Computed values

r2SCAN meta-GGA run on AgPaLi₄Si₃ (space group Pmm2) finished: cell volume per atom = 16.1 A^3/atom
DFT (PBEsol) run on GaPtIrLi (space group F4̄3m) finished: cell volume per atom = 12.9 A^3/atom
r2SCAN+rVV10 run on GaAgCs₂F₆ (space group P6₃mc) finished: cell volume per atom = 17.1 A^3/atom
DFT (PBEsol) run on Ga₂Pd₂Ca (space group I4/mmm) finished: cell volume per atom = 18.8 A^3/atom
r2SCAN+D4 run on ZrThSb₂Te₂ (space group Imm2) finished: cell volume per atom = 29.0 A^3/atom
r2SCAN meta-GGA run on InHf₂S (space group P6̄m2) finished: cell volume per atom = 19.8 A^3/atom
r2SCAN meta-GGA run on Ni₄YB₄ (space group P4₂/n) finished: cell volume per atom = 10.4 A^3/atom
r2SCAN meta-GGA run on Ga₂Mg₂CaN₄ (space group Cm) finished: cell volume per atom = 12.5 A^3/atom
r2SCAN meta-GGA run on Au₂YBaSi₂ (space group P3̄m1) finished: cell volume per atom = 23.9 A^3/atom
r2SCAN+rVV10 run on Pt₂TlS₃ (space group R3̄m) finished: cell volume per atom = 21.8 A^3/atom
r2SCAN+rVV10 run on Ac₂O₆C₄ (space group C2/m) finished: cell volume per atom = 14.3 A^3/atom
r2SCAN+rVV10 run on Si₄Se₃ (space group R3̄) finished: cell volume per atom = 24.1 A^3/atom
r2SCAN meta-GGA run on Ga₃Mo (space group I4/mmm) finished: cell volume per atom = 15.1 A^3/atom
r2SCAN meta-GGA run on Ti2Be17 (space group R-3m) finished: cell volume per atom = 8.8 A^3/atom
r2SCAN meta-GGA run on Na3Li2IO6 (space group C2/m) finished: cell volume per atom = 11.6 A^3/atom
r2SCAN meta-GGA run on La₃Pb₂Na₃Se₈ (space group C222) finished: cell volume per atom = 28.7 A^3/atom
r2SCAN+rVV10 run on ZnCl2 (space group R3) finished: cell volume per atom = 27.6 A^3/atom; vs lab value: ZnCl2 (P21/c): volume 25.10 Å³/atom (diffraction)
DFT-LDA run on BiAuSbAs₅P₈ (space group Pnma) finished: cell volume per atom = 23.1 A^3/atom
r2SCAN meta-GGA run on ULiSiO₅ (space group Cc) finished: cell volume per atom = 13.9 A^3/atom
r2SCAN+rVV10 run on YS₂F (space group Cmmm) finished: cell volume per atom = 23.3 A^3/atom
r2SCAN+rVV10 run on BaHPO₃ (space group R3m) finished: cell volume per atom = 14.3 A^3/atom
r2SCAN+rVV10 run on BaAgTeF (space group P4/nmm) finished: cell volume per atom = 24.5 A^3/atom
r2SCAN meta-GGA run on MoH₂ (space group Fm3̄m) finished: cell volume per atom = 7.1 A^3/atom
r2SCAN+rVV10 run on K₂S₃ (space group Cmc2₁) finished: cell volume per atom = 26.3 A^3/atom; vs lab value: volume 27.08 Å³/atom (diffraction)